First-principles data

According to HSE06, Ba3 Cl2 O5 Tm2 (I4/mmm) (remark: 4f levels left out) has a calculated least direct gap of 5.20 eV.

According to HSE06, KScMo2O8 (P-3m1) has a calculated least direct gap of 5.18 eV.

At the HSE06 level, Cu$_4$HfTe$_4$ (copper hafnium telluride) (P-43m) shows a calculated least direct gap of 2.31 eV.

At the r2SCAN level, Ba2YFeO6 (Fm-3m) shows a calculated least direct gap of 1.07 eV.

According to r2SCAN, Tl$_2$Sr$_3$Pb$_2$F$_{12}$ (thallium strontium lead fluoride) (Cm) has a calculated least direct gap of 3.36 eV.

At the PBE0 level, cubic SnWO$_4$ shows a calculated least direct gap of 5.70 eV and a density of 5.63 g/cm³. When it is measured, the band gap is 2.7 eV (β (cubic), direct, approximate).

At the HSE06 level, InGaS$_3$ (indium gallium sulfide) (P-1) shows a calculated least direct gap of 3.07 eV. Measurements on InGaS3 (P61) find a band gap of 2.73 eV (imaging spectroscopic ellipsometry).

At the r2SCAN level, NaLiMoO$_4$ (sodium lithium molybdenum oxide) (P31c) shows a calculated least direct gap of 4.74 eV.

At the HSE06 level, BaCu$_4$Se$_3$ (barium copper selenide) (Cmcm) shows a calculated least direct gap of 0.89 eV.

At the HSE06 level, LiAg$_2$TaS$_4$ (lithium silver tantalum sulfide) (I-42m) shows a calculated least direct gap of 3.23 eV.

According to HSE06+D3, YSeF (Pmmn) has a calculated least direct gap of 3.56 eV, a density of 4.50 g/cm³ and an energy above competing phases of 184 meV/atom.

At the HSE06 level, Ge1 Li2 O3 (Cmc2$_1$) shows a calculated least direct gap of 5.73 eV. When it is measured, the optical gap is 6.0 eV.

According to r2SCAN, Li$_3$LaSb$_2$ (lithium lanthanum antimonide) (P-3m1) has a calculated least direct gap of 1.02 eV.

According to HSE06, BaAl2H8 (R-3m) has a calculated least direct gap of 5.17 eV.

At the r2SCAN level, Ca2NdNbO6 (R3) (remark: 4f levels left out) shows a calculated least direct gap of 4.43 eV.

At the HSE06 level, La2 S2 Se1 (Pnma) shows a calculated least direct gap of 1.49 eV.

According to HSE06, Na$_2$PdAs$_2$ (sodium palladium arsenide) (Cmcm) has a calculated least direct gap of 1.08 eV.

According to r2SCAN, Li$_2$CuO$_2$ (lithium copper oxide) (Immm) has a calculated least direct gap of 1.81 eV.

At the HSE06 level, monoclinic RbTaO$_3$ shows a calculated least direct gap of 5.27 eV.

According to HSE06, Cs2 Ge2 O3 (I2$_1$3) has a calculated least direct gap of 2.44 eV.

At the HSE06 level, Li$_3$TaO$_4$ (lithium tantalum oxide) (P2/c) shows a calculated least direct gap of 6.16 eV. In the lab, Li3TaO4 (alloy, Fm-3m) shows a smallest direct gap of 4.95 eV (diffuse reflectance).

According to r2SCAN+U, CsFeO$_2$ (cesium iron oxide) (Fd-3m) has a calculated least direct gap of 3.97 eV.

According to HSE06, Cu2 Pb3 S8 Si2 (C2) has a calculated least direct gap of 2.24 eV.

According to HSE06, K2HfCl6 (P21/c) has a calculated least direct gap of 5.59 eV.